rev-vdW-DF2 gives VAlB (Cmcm) (on the lattice of MoAlB) a theoretical VBM–CBM gap of 0.00 eV.

HSE03 predicts that Sr2PdO3 (strontium palladium oxide) (Immm, No. 71) has a theoretical VBM–CBM gap of 1.74 eV.

HSE06@PBE gives MgSnN2 (magnesium tin nitride) (R-3m, No. 166) a theoretical VBM–CBM gap of 3.00 eV. In the lab, MgSnN2 (alloy, Fm-3m) shows a band gap of 2.3 eV.

PBEsol gives rocksalt LiF (at 6 GPa) a theoretical VBM–CBM gap of 9.64 eV. When LiF (Fm-3m) at ambient pressure is measured, the band gap is 13.6 eV (direct).

HSE06@PBE predicts that rock-salt NaBr (Fm-3m) (at 2 GPa) has a theoretical VBM–CBM gap of 5.61 eV. Experimentally, NaBr (NaCl structure, Fm-3m) at ambient pressure has a band gap of 7.5 eV (approximate value).

PBE predicts that A15 Mo3Si (Pm-3n, No. 223) (on the lattice of Mo3Ge) has a theoretical VBM–CBM gap of 0.00 eV. Experiment gives unstrained Mo3Si (Pm-3n) a band gap of 0 eV (a metal, no gap).

PBEsol+D3(BJ) predicts that zincblende InP has a theoretical VBM–CBM gap of 0.75 eV. In the lab, InP (F-43m) shows a band gap of 1.34 eV (298 K).

PW91 predicts that GaInPAs (P3m1, No. 156) (remark: doubtful: the gap is so narrow that the bands may be crossed or inverted) has a theoretical VBM–CBM gap of 0.09 eV.